Simulation summary

PBE+D3(BJ) gives a 2D sheet of β-GaS (2 ML) a calculated smallest direct gap of 2.246 eV. Experiment gives bulk GaS (P63/mmc) a smallest direct gap of 2.92 eV (modulated reflectance at room temperature).